{"formula": "HfNi₂Ga", "sg": "Immm", "xc": "DFT (PBEsol)", "V/N [Å^3/atom]": 13.5, "measured": "HfNi2Ga (Fm-3m): volume = 13.81 Å³/atom (diffraction)"}
{"formula": "Zr₈Co₂FeNi", "sg": "P422", "xc": "EAM (force field)", "remark": "doubtful: it relaxed to a cell whose proportions differ from the given one's by over 8%", "Voigt–Reuss–Hill shear modulus [GPa]": 37.53, "VRH Young's modulus [GPa]": 102.6, "elastic modulus C11 [GPa]": 155.7, "elastic modulus C12 [GPa]": 128.2, "elastic modulus C13 [GPa]": 103.9, "elastic modulus C33 [GPa]": 169.9}
{"formula": "VAl₂", "sg": "Cmmm", "xc": "HSE12s", "calculated band gap [eV]": 0.00}
{"formula": "PdIrGe", "sg": "P6₃mc", "xc": "MS1", "V/N [Å^3/atom]": 14.9}
{"formula": "CsNaCl₂", "sg": "P4/nmm", "xc": "LDA (VWN)", "calculated Eg (direct) [eV]": 4.401}
{"formula": "TiSi₂C₃", "sg": "P6₃mc", "case": "+2% uniaxial strain along [0001]", "xc": "DFT-LDA", "calculated Eg (direct) [eV]": 1.417}
{"formula": "Sr₂PtAl₂Ga", "sg": "P6̄m2", "xc": "rSCAN", "remark": "doubtful: it includes the strain energy of another functional's geometry", "ΔHf [eV atom⁻¹]": -0.64}
{"formula": "K₅Li₃O₄", "sg": "P4̄3m", "xc": "HSE06 hybrid DFT", "ΔHf [eV atom⁻¹]": -1.00}
{"formula": "CaAg2SeTe", "sg": "P3m1", "case": "on the lattice of SrAg2SeTe", "xc": "HSE06 hybrid DFT", "calculated band gap [eV]": 1.13}
{"formula": "ScBiO₄", "sg": "Cmmm", "xc": "DFT (PBEsol)", "remark": "without LO-TO splitting", "highest optical phonon frequency at Γ [1/cm]": 667}
{"formula": "CsHgBiF₆", "sg": "P312", "xc": "HISS", "V/N [Å^3/atom]": 23.4}
{"formula": "Ga2Al2S2TeSe3", "sg": "P1", "xc": "DFT (PBEsol)", "electron band mass [m_e]": 0.23}
{"formula": "NiIn2", "sg": "Fm-3m", "xc": "DFT (PBEsol)", "ΔHf [eV atom⁻¹]": -0.15}
{"formula": "YZr2N3", "sg": "I4/mmm", "case": "-0.5% biaxial strain in the (001) plane", "xc": "HSE06 hybrid DFT", "calculated band gap [eV]": 0.00}
{"formula": "HgZnS₂", "sg": "P3m1", "xc": "Stillinger-Weber (force field)", "V/N [Å^3/atom]": 22.3}
{"formula": "Y₂Ti₂GeSi", "sg": "P4mm", "xc": "DFT (PBEsol)", "elastic modulus C33 [GPa]": 162.3, "elastic modulus C44 [GPa]": 54.05, "intraband plasma frequency ωp (isotropic average) [eV]": 2.439, "intraband plasma energy for polarisation parallel to the basal plane [eV]": 2.713, "unscreened plasma frequency along c [eV]": 1.769, "orientation-averaged ρλ product [10⁻¹⁶ Ω m²]": 18.84}